Task: estimate the HSE06 hybrid DFT result for wurtzite BP.
Answer: theoretical bandgap energy 1.70 eV
Experiment gives BP (F-43m) a band gap of 2.0 eV (300 K).

Task: estimate the r2SCAN meta-GGA result for a neutral Tb vacancy defect (Vac_Tb) in As4 Au2 La2 Tb1 (Cm) (remark: 4f moments left out).
Answer: ΔM_tot per vacancy 0.00 μ_B

Q: What does r2SCAN meta-GGA give for Ca5 Cl1 I1 Ir2 (R3m)?
A: The net spin moment is 0.00 Bohr magnetons per atom.

Task: estimate the r2SCAN meta-GGA result for C1 Hf6 O14 (P-1).
Answer: density ρ 8.96 g/cm3, energy above the convex hull of competing phases 46 meV/atom and cohesive energy 7.48 eV per atom

Q: What does RPBE give for the (111) surface of Mg4Rh6PtAs6 (Im-3m)?
A: The E_ads(H) from RPBE is -0.26 eV, the RPBE-calculated adsorption energy E_ads for CH3 is 1.13 eV and the E_ads(H) − E_ads(CH3) (RPBE) is -1.39 eV.

Q: What does r2SCAN meta-GGA give for Pt1 Rb1 Te1 (P213)?
A: The B0 is 44 GPa.

Q: What does G0W0@r2SCAN, with the vacuum from r2SCAN give for an Al1 Ga1 Mg1 O4(110) slab (Imma) (against: water)?
A: The quasiparticle ionisation energy (IE) from G_0W_0 is 8.39 eV and the electron affinity from one-shot GW is 1.82 eV.

Q: What does r2SCAN+rVV10 give for Al1 B3 O9 Tl2 (C2/c)?
A: The net spin moment is 0.00 Bohr magnetons per atom.

Task: estimate the r2SCAN meta-GGA result for a C3 Lu1 Ta2(130) slab (Immm).
Answer: work function 3.42 eV

Task: estimate the r2SCAN+rVV10 result for TlDyS2 (R-3m).
Answer: lowest antisite pair formation energy 2.96 eV

Q: What does HSE06 hybrid DFT give for Mg1 Nd1 O6 Pb1 Ta1 (R3) (remark: 4f levels left out)?
A: The theoretical smallest direct gap is 4.73 eV and the theoretical energy gap including spin-orbit interaction is 4.49 eV.

Task: estimate the r2SCAN+rVV10 result for BaLa2MgSe5 (Pnma).
Answer: average volume per atom 29.1 Å^3/atom

Task: estimate the r2SCAN meta-GGA result for MnN (Cm).
Answer: maximum local magnetic moment 3.33 μ_B, magnetization 0.09 T, absolute spin polarisation at the Fermi level 6 % and ferromagnetic stabilization energy relative to the lowest competing magnetic order -127 meV per magnetic atom
Measurements on MnN (θ, tetragonally distorted rocksalt, I4/mmm) find an ordered moment of 3.3 μB (for Mn, 298 K, neutron powder diffraction).

Q: What does r2SCAN meta-GGA give for N2 Na1 Nb1 (Pna21)?
A: The enthalpy of formation is -1.00 eV per atom.

Q: What does HSE06 hybrid DFT give for Al2 Be1 Cu2 S6 Se4 Zn5 (C222)?
A: The theoretical bandgap energy is 2.87 eV.

Q: What does r2SCAN+rVV10 give for K1 Nb3 Pb3 Sn2 Ti6 (C2/m)?
A: The equilibrium crystal shape (ECS) elongation is 1.03, the Wulff shape flatness is 5.67, the fractional area of the dominant set of symmetry-equivalent faces on the Wulff polyhedron is 76 %, the surface energy weighted by Wulff facet area fractions is 0.49 J/m2, the E_form (5 nm NP) is -0.119 eV per atom and the sphericity (Wulff construction) is 0.57.

Task: estimate the r2SCAN meta-GGA result for H at an interstitial site (H_i) in B1 W2 (Fddd).
Answer: Eb of one added H atom -0.81 eV, V(host + one H atom) − V(host) 2.6 Å³ and ΔM_tot of the cell on adding one H atom 0.00 μ_B

Q: What does r2SCAN meta-GGA give for a N4 O1 P1 Y3(101) slab (I4/mcm)?
A: The ionisation energy is 4.58 eV.

Task: estimate the r2SCAN meta-GGA result for Ba1 O6 Sr2 (P-1).
Answer: B0 80 GPa

Task: estimate the r2SCAN meta-GGA result for As3 Bi1 O6 (P-1).
Answer: enthalpy of formation -1.25 eV per atom

Task: estimate the G0W0@r2SCAN (with r2SCAN's spin-orbit coupling added) result for Cd1 Na2 Te2 (Ibam).
Answer: theoretical spin-orbit-corrected G0W0 minimum direct gap 2.61 eV and theoretical minimum direct gap minus fundamental gap from G0W0 with spin-orbit coupling 0.00 eV

Task: estimate the r2SCAN meta-GGA result for a Co3 Si6 V1(001) slab (P-4c2) (spin polarisation off) (remark: perhaps lowered by a distortion).
Answer: γ_surf 1.29 J/m2

Task: estimate the r2SCAN+rVV10 result for Ge2 Ir2 K1 Zn1 (P4/nmm).
Answer: B0 27 GPa

Task: estimate the r2SCAN+rVV10 result for N4 Sn1 Zr2 (Fd-3m).
Answer: density ρ 6.29 g/cm3, energy above the convex hull of competing phases 53 meV/atom, cohesive energy 6.15 eV per atom and DOS at the Fermi level 0.01 per eV per atom

Task: estimate the r2SCAN meta-GGA result for barytocalcite BaCa(CO3)2.
Answer: modulus of rigidity (G) 30 GPa and Young modulus 77 GPa

Task: estimate the HSE06 hybrid DFT result for Al10 Be1 Ga2 O24 Zn5 (C2) (carriers: electrons).
Answer: HSE06 electron effective mass along the lightest direction 0.37 mₑ, me* (HSE06, heaviest direction) 0.40 mₑ, assured electron DOS mass mde calculated with the HSE06 hybrid functional 0.38 mₑ, minimum vertical separation between the two lowest conduction bands near the CBM (HSE06) 1.3 eV and min[E_CB2(k) − E_CB1(k)] for k near the CBM (HSE06, up to 5 eV) 1.30 eV

Task: estimate the r2SCAN+rVV10 result for C8 Fr3 (R-3m).
Answer: enthalpy of formation -0.04 eV per atom

Q: What does HSE06 hybrid DFT give for Cr2TiO8 (C2/m)?
A: The theoretical bandgap energy is 2.80 eV.

Task: estimate the r2SCAN+rVV10 result for Al7 Cs1 N6 O2 (I-4m2).
Answer: modulus of rigidity (G) 87 GPa and Young modulus 222 GPa

Task: estimate the RPBE result for a Cr7 Se12(001) slab (C2/m) (slab: large).
Answer: E_ads(H) from RPBE -0.33 eV, RPBE-calculated adsorption energy E_ads for OH 0.87 eV and E_ads(H) − E_ads(OH) (RPBE) -1.20 eV

Q: What does vdW-DF3-opt2 give for beta-PbO (Pbcm)?
A: The vacuum potential step across an isolated monolayer is 0.00 eV.

Q: What does r2SCAN+rVV10 give for Ge4 S1 Se3 (P63mc)?
A: The modulus of rigidity (G) is 22 GPa and the Young modulus is 55 GPa.